ordered Hf0.5Ti0.5S0.5Se1.5 (Pm), two-dimensional structure, 2-layer-thick film by r2SCAN+rVV10 → calculated band gap 0.0 eV
Mn (elemental manganese) (P4132) by DFT-PBE → calculated band gap 0.0 eV [measured: band gap = 0 eV (a metal, no gap)]
(100)-oriented Ag2GeS3 surface (Cmc21), thickness t = 17.5 Å by HSE06@PBE → calculated band gap 1.9 eV [measured: bulk Ag2GeS3 (Cmc21): band gap = 1.98 eV (optical absorption edge)]
(100)-oriented ordered Ga0.5Al0.5 surface (C2/m), thickness t = 14.2 Å by DFT (LDA) → calculated band gap 0.0 eV
(001)-oriented orthorhombic-I hafnium dioxide surface, thickness t = 5.0 Å by DFT-PBEsol → calculated band gap 3.3 eV [measured: bulk HfO2 (monoclinic, P21/c): band gap = 5.7 eV]
(0001)-oriented corundum-type indium sesquioxide surface (R-3c), thickness t = 4.8 Å by HSE06@PBE → calculated band gap 2.7 eV [measured: bulk In2O3 (corundum (α), R-3c): optical gap = 3.7 eV]
low cristobalite (silicon(IV) oxide), (001)-oriented surface, thickness t = 8.8 Å by DFT-PBEsol → calculated band gap 3.7 eV [measured: bulk SiO2 (phase not stated): band gap = 8.8 eV (approximate value)]
(11-20)-oriented Ti2PBr surface (P-6m2), thickness t = 5.0 Å by DFT-PBE (remark: doubtful: the gap is so narrow that the bands may be crossed or inverted) → calculated band gap 0.0 eV
Pt2Cu3 (R-3m), (10-11) surface, 4.6 Å film by DFT-PBEsol → calculated band gap 0.0 eV
Cs3HBr2 (P-6m2) by DFT-PBE → calculated band gap 2.7 eV
sapphire (aluminium oxide), (0001)-oriented surface, thickness t = 4.3 Å by HSE06@PBE → calculated band gap 5.1 eV [measured: bulk Al2O3 (sapphire, R-3c): band gap = 9.0 eV (300 K)]
(11-20)-oriented B4 magnesium monoxide surface, thickness t = 6.6 Å by DFT-HSE06 → calculated band gap 4.6 eV [measured: bulk MgO (Fm-3m): band gap = 7.8 eV (direct)]
CsTl3Pb4Br12 (Pm) by AM05 → calculated band gap 2.7 eV
ordered Al1.5Ga0.5O3 (Cm) by HSE06@PBE → calculated band gap 5.7 eV [measured: Al1.5Ga0.5O3 (alloy, R-3c): band gap = 7.88 eV (film, XPS energy-loss onset)]
MoSTe, sheet by PBE+SOC → calculated band gap 1.0 eV
ZrAl3, (100) film, about 8 Å thick by DFT-PBE → calculated band gap 0.0 eV
CaCdI4 (P2/m) by HSEsol → calculated band gap 3.2 eV
(11-20)-oriented NaBiTe2 surface (R-3m), thickness t = 6.8 Å by HSE06@PBE → calculated band gap 0.9 eV
ordered ZrSTe0.5Se0.5, two-dimensional structure by DFT-PBEsol → calculated band gap 0.2 eV
LiIr (P-6m2) by DFT-PBEsol → calculated band gap 0.0 eV
(001)-oriented B20 cobalt monosilicide surface, thickness t = 4.4 Å by DFT-PBE → calculated band gap 0.0 eV
BN (F-43m), (110) surface, 5.1 Å film by non-SCC DFTB+LJ (tight binding) → calculated band gap 4.0 eV [measured: bulk BN (cubic, F-43m): band gap = 6.0 eV (uncertainty 0.5 eV, X-ray emission spectra)]
ordered GaTe0.5Se0.5 (P-3m1), two-dimensional structure, 3-layer-thick film by PBE+D4 → calculated band gap 0.9 eV [measured: GaTe0.5Se0.5 (alloy, monoclinic, C2/m): band gap = 1.8 eV (nanostructure, photoluminescence)]
MgPbO2 (P4/nmm), (100) surface, 4.0 Å film by HSE06@PBE → calculated band gap 2.8 eV
(11-20)-oriented InPb surface (R-3m), thickness t = 14.0 Å by DFT-PBE → calculated band gap 0.0 eV [measured: bulk InPb (phase not stated): band gap = 0 eV (a metal, no gap)]
(0001)-oriented hcp metallic lithium surface (P63/mmc), thickness t = 20.0 Å by DFT-r2SCAN → calculated band gap 0.0 eV [measured: bulk Li (bcc, Im-3m): band gap = 0 eV (a metal, no gap)]
Ga4AlP5 (Imm2) by HSE06@PBE → calculated band gap 2.3 eV
Sb2Se3 (Pnma), sheet, 1 layer by PBE+D3(BJ) → calculated band gap 0.8 eV [measured: bulk Sb2Se3 (Pnma): band gap = 1.16 eV (indirect, optical absorption threshold)]
4H-stannic sulfide, two-dimensional structure, 5-layer-thick film by PBE+D3(BJ) → calculated band gap 1.2 eV [measured: bulk SnS2 (4-layer polytype, P63mc): band gap = 2.22 eV (optical absorption)]
InAs (indium monoarsenide) by DFT-HSE06 → calculated band gap 0.2 eV [measured: band gap = 0.35 eV (298 K)]
CsRbKScH6 (F-43m) by DFT-HSE06 → calculated band gap 4.3 eV
Al2Ge2O7 (C2/c), (001) surface, 4.6 Å film by PBE0@PBE → calculated band gap 5.9 eV